Computed values

When the (101) facet of LaNb2O6 in No. 62 is calculated with DFT (r2SCAN), the γ_surf is 1.06 J/m2. We ran r2SCAN+rVV10 with independent particles and HSE06's gap, at long wavelengths on Tl2TeO6 in No. 150 (gap: HSE06, wavelength: 589, thickness: 500) and found that its static refractive index in the independent-particle approximation is 2.24 and its static birefringence Δn (IPA) is 0.015. We ran hybrid DFT (HSE06) on GaAl2V3O12 in P-1 and found that its mean atomic volume is 12.0 Å3/atom. When AgF2 in Pna21 is calculated with hybrid DFT (HSE06), the calculated smallest valence-to-conduction band separation at the same k-point is 2.54 eV. Experiment gives AgF2 (alpha-AgF2, Pbca) a band gap of 2.2 eV (ceramic, spectroscopic ellipsometry). We ran DFT (r2SCAN) on LaCo2C2 in No. 127 and found that its volumetric mass density is 6.24 g/cc, its cohesive energy is 5.77 eV atom⁻¹ and its electronic density of states at the Fermi level N(EF) is 0.383 per eV per atom. We ran DFT (r2SCAN) on Na3Ni2O6 in No. 12 and found that its mean atomic volume is 10.1 Å3/atom. We ran r2SCAN+rVV10 on ScInN in P4/nmm and found that its formation energy per atom is -1.28 eV atom⁻¹. When potassium gallium hydride in No. 62 is calculated with DFT (r2SCAN), the shear modulus of elasticity is 7 GPa and the Young's modulus of elasticity is 19 GPa. We ran r2SCAN+U+rVV10 on CoSnO4 in Pbcn and found that its mean atomic volume is 10.2 Å3/atom. When BeMoN2 in No. 186 is calculated with DFT (r2SCAN), the bulk modulus is 291 GPa. We ran DFT (r2SCAN) on monoclinic silver(II) oxide and found that its volumetric mass density is 7.60 g/cc, its decomposition energy (negative if stable) is -34 meV per atom and its cohesive energy is 3.01 eV atom⁻¹. Experimentally, it has a density of 7.5 g/cm³ (298 K). When Rh4SbTe3 in No. 187 is calculated with DFT (r2SCAN), the formation energy per atom is -0.39 eV atom⁻¹. We ran DFT (r2SCAN) on MgTa2N4 in No. 19 and found that its calculated smallest valence-to-conduction band separation at the same k-point is 1.50 eV. We ran diffusion Monte Carlo on cohesion (with LDA's fixed nodes) on KLi4Ba3H11 in No. 19 and found that its DMC atomization energy per atom is 2.60 eV atom⁻¹. When NiGa2ZrN4 in No. 47 is calculated with DFT (r2SCAN) (remark: the magnetic order is undecided), the largest atomic magnetic moment is 0.79 μB, the saturation magnetisation μ_0M_s is 0.07 T and the abs((N_↑ − N_↓)/(N_↑ + N_↓)) at EF is 43 %. We ran vdW-DF-cx on Rb4Pd2O(AsO4)2 in P42/m and found that its mean atomic volume is 17.9 Å3/atom. We ran DFT (r2SCAN) on trimanganese silicide in No. 221 and found that its energy of the lowest non-ferromagnetic order relative to the ferromagnetic state is -118.8 meV per magnetic atom. When Ba3IrO5 in No. 62 is calculated with DFT (r2SCAN), the volumetric mass density is 7.08 g/cc, the decomposition energy (negative if stable) is 118 meV per atom and the cohesive energy is 5.22 eV atom⁻¹. We ran GW (G0W0@r2SCAN) on germanium diphosphide in No. 55 (start: r²SCAN) and found that its calculated bandgap energy is 2.03 eV. When GeWO5 in No. 139 is calculated with r2SCAN+rVV10, the formation energy per atom is -1.79 eV atom⁻¹. When Sc3InSe6 in No. 156 is calculated with r2SCAN+rVV10, the mean atomic volume is 25.6 Å3/atom. We ran r2SCAN+U on Cu3MgO4 in No. 25 and found that its magnetic moment per atom is 0.00 μB/atom. We ran diffusion Monte Carlo on cohesion (with LDA's fixed nodes) on CaAl2SiC3 in No. 62 and found that its DMC atomization energy per atom is 5.36 eV atom⁻¹. We ran hybrid DFT (HSE06) on InGaV2O6 in No. 12 and found that its mean atomic volume is 11.3 Å3/atom. When Sn2VO3(BO3) in No. 4 is calculated with r2SCAN+rVV10, the mean atomic volume is 12.9 Å3/atom. When PbCu2O3 in No. 15 is calculated with r2SCAN+U, the bulk modulus is 90 GPa. When Mg3O2S in C2/m is calculated with r2SCAN+rVV10, the formation energy per atom is -2.49 eV atom⁻¹. We ran DFT (r2SCAN) on GeNb2O6 in No. 9 (spin-paired calculation) and found that its mean atomic volume is 12.7 Å3/atom. When Li15Mn4O(PO4)3P4 in No. 3 is calculated with hybrid DFT (HSE06), the magnetic moment per atom is 0.00 μB/atom. When HfFeCu2 in No. 115 is calculated with DFT (r2SCAN) (remark: the magnetic order is undecided), the magnetic moment per atom is 0.42 μB/atom. We ran DFT (PBEsol) on V3Co2Pd2Cu in No. 123 and found that its volumetric mass density is 9.24 g/cc, its decomposition energy (negative if stable) is 49 meV per atom and its electronic density of states at the Fermi level N(EF) is 1.15 per eV per atom. When magnesium sulfide in No. 194 is calculated with r2SCAN+rVV10, the formation energy per atom is -1.63 eV atom⁻¹. In the lab, MgS (Fm-3m) shows a formation enthalpy of -346 kJ/mol, or -1.79 eV/atom (298.15 K).